GGA-PBEsol run on ordered Zn2Ga0.5Al0.5 (space group P63/mmc) finished: net magnetization = 0.0 Bohr magnetons per atom
Boltzmann equation in r2SCAN run on CdAu2O4 (space group I41/a), temperature: 300 finished: orientationally averaged κ_lat at 300 K from r2SCAN = 6.98 W/m-K
r2SCAN+rVV10 run on Ba3LaP3 (space group R3c) finished: formation energy = -1.4 eV atom⁻¹
GGA-PBE run on Ba2Ir2I (space group R-3m) finished: formation energy = -0.8 eV atom⁻¹
HSE run on NaGeBrF2 (space group P21/m) finished: calculated min. direct gap = 4.11 eV
PET-MAD scaled to r2SCAN, in a cluster expansion on structures that the potential relaxed and DFT didn't run on CuGaGe2P4 (space group I-4), pair: Ga Ge finished: critical temperature for disordering from a machine-learned interatomic potential's cluster expansion, scaled to density functional theory = 734 K, DFT-scaled temperature for complete loss of chemical long-range order from an MLIP cluster expansion (CE) = 1279 K, antisite fraction at 1000 K (MLIP cluster expansion scaled to DFT) = 58.5 %, ordering energy ΔE_ord (CE of a machine-learned interatomic potential, with scaling to DFT) = 21 meV atom⁻¹
HSE run on Cs2LiRhF6 (space group Fm-3m) finished: calculated min. direct gap = 4.34 eV
r²SCAN run on K2Cu2TiS4 (space group P42/mcm) finished: ρ_calc = 3.22 g/cm³, ΔE vs. competing phases = -66 meV atom⁻¹, crystal binding energy relative to isolated atoms = 4.12 eV atom⁻¹
DD-r2SCANH with spin-orbit coupling run on alpha-TeO2 (space group P41212) finished: calculated E_g = 4.7 eV [experimental value: band gap 3.58 eV (powder, 295 K, diffuse reflectance)]
r²SCAN run on AuZn4Ga4 (space group I4/mmm) finished: V/N = 16 Å^3/atom
r²SCAN run on MgSn4Te5 (space group P3m1) finished: ρ_calc = 5.61 g/cm³, ΔE vs. competing phases = 24 meV atom⁻¹, crystal binding energy relative to isolated atoms = 3.01 eV atom⁻¹
r²SCAN run on Y4N2S3 (space group R-3m) finished: ρ_calc = 4.36 g/cm³, ΔE vs. competing phases = 235 meV atom⁻¹, crystal binding energy relative to isolated atoms = 5.88 eV atom⁻¹, D(E_F) = 0.35 per eV per atom
r²SCAN run on CaMg3SiN4 (space group I41/a) finished: ρ_calc = 3.02 g/cm³, ΔE vs. competing phases = -31 meV atom⁻¹, crystal binding energy relative to isolated atoms = 4.65 eV atom⁻¹
GGA-PBEsol run on Bi2Nb3S6 (space group P-62m) finished: formation energy = -1.0 eV atom⁻¹
r²SCAN run on Ba2ZrSnO6 (space group Fm-3m) finished: ρ_calc = 6.67 g/cm³, ΔE vs. competing phases = -11 meV atom⁻¹, crystal binding energy relative to isolated atoms = 6.06 eV atom⁻¹
r²SCAN run on YMgGa (space group P-62m) finished: localised surface plasmon Q factor (−ε_1/ε_2) for 350 nm light = 0.44, reflectivity at 350 nm = 53 %, daylight transmittance at a film thickness of 10 nm = 18 %, absolute reflectance anisotropy between polarizations at 350 nm = 10 points
r2SCAN+rVV10 run on Sn2OF2 (space group C2/m) finished: V/N = 18 Å^3/atom [experimental value: volume 18.87 Å³/atom (diffraction)]
r²SCAN run on SrAgP (space group P63/mmc) (remark: without LO-TO splitting) finished: maximum zone-center phonon frequency (no LO-TO splitting) = 241 cm^-1
linear response in PBEsol run on LaRhSiH (space group P4/nmm) finished: λ_e-ph = 0.39
r²SCAN run on W2B7 (space group P-3m1) finished: ρ_calc = 9.66 g/cm³, ΔE vs. competing phases = 12 meV atom⁻¹, crystal binding energy relative to isolated atoms = 6.85 eV atom⁻¹, D(E_F) = 0.06 per eV per atom
HSE run on Cs2Cu2GeS4 (space group C222) finished: calculated min. direct gap = 2.55 eV
r²SCAN run on NaCa4(BO3)3 (space group Ama2) finished: ρ_calc = 3.09 g/cm³, ΔE vs. competing phases = 3 meV atom⁻¹, crystal binding energy relative to isolated atoms = 6.16 eV atom⁻¹ [experimental value: density 3.056 g/cm³ (polycrystal, X-ray density, powder X-ray diffraction)]
r2SCAN, quasi-harmonic to first order run on TaOsSb (space group F-43m) finished: average linear CTE at 300 K (r2SCAN) = 5.3 ppm/°C, linear thermal expansivity α averaged from 300 K to 1000 K using the r2SCAN meta-GGA = 5.5 ppm/°C, mode-averaged Grüneisen parameter at 300 K calculated with the r²SCAN functional = 1.64
r2SCAN+rVV10 run on SrSn2As2 (space group R-3m) finished: V/N = 28 Å^3/atom [experimental value: volume 27.27 Å³/atom (diffraction)]